Calculated properties

zirconium(IV) oxide (ZrO2) (C2/m, monoclinic) was studied in r²SCAN+D3(BJ)-ATM, where its calculated minimum direct energy gap equals 4.998 eV. When ZrO2 (monoclinic, P21/c) is measured, the smallest direct gap is 5.3 eV (electron energy loss spectroscopy).
The (0001) surface of Au7In6Sb2 (P-3m1) (18.7 Å film) was studied in HSE06 (remark: doubtful), where its vacuum work function equals 3.9 eV.
Within r²SCAN, neutral v_Ga (next to 3 As and 1 P) in As3 Ga5 In1 P3 (Pmm2, orthorhombic) (24-atom cell) is found to have a mean outward displacement of first-shell atoms from the defect site of -0.182 Å and a largest displacement magnitude among host-lattice atoms of 0.276 Å.
Within N12, Cr1 In1 O8 Sc1 W1 (P3m1, trigonal) is found to have a 50th-percentile optical transition energy of 5.837 eV.
Ti5RuAlC3 (R3m) was studied in r²SCAN, where its electronic DOS in a window of about ±0.4 eV centered on the Fermi energy equals 0.443 states/eV per atom.
Within r²SCAN+D3(BJ)-ATM, Ba3 In1 O1 (Pm-3m, cubic) is found to have a formation energy of -1.4 eV atom⁻¹.
Within r²SCAN+rVV10+SOC, Pb2CdSeTe2 (P3m1) (remark: doubtful) is found to have an average electron effective mass of 0.18 mₑ.
Ba3 Ca1 Sr2 (Pm, monoclinic) was studied in HSE06, where its electronic DOS in a window of about ±0.4 eV centered on the Fermi energy equals 1.337 states/eV per atom, its Hill shear modulus equals 5.58 GPa, its E_Hill equals 14.06 GPa, its Γ-point frequency of the computational cell's topmost phonon branch equals 96.85 cm-1, its ΔH_mix relative to Ba5Ca (P-62m) and Sr5Ca (P-62m) equals 1.081 meV/atom and its Poisson's ratio from the Hill-averaged bulk and shear moduli equals 0.259.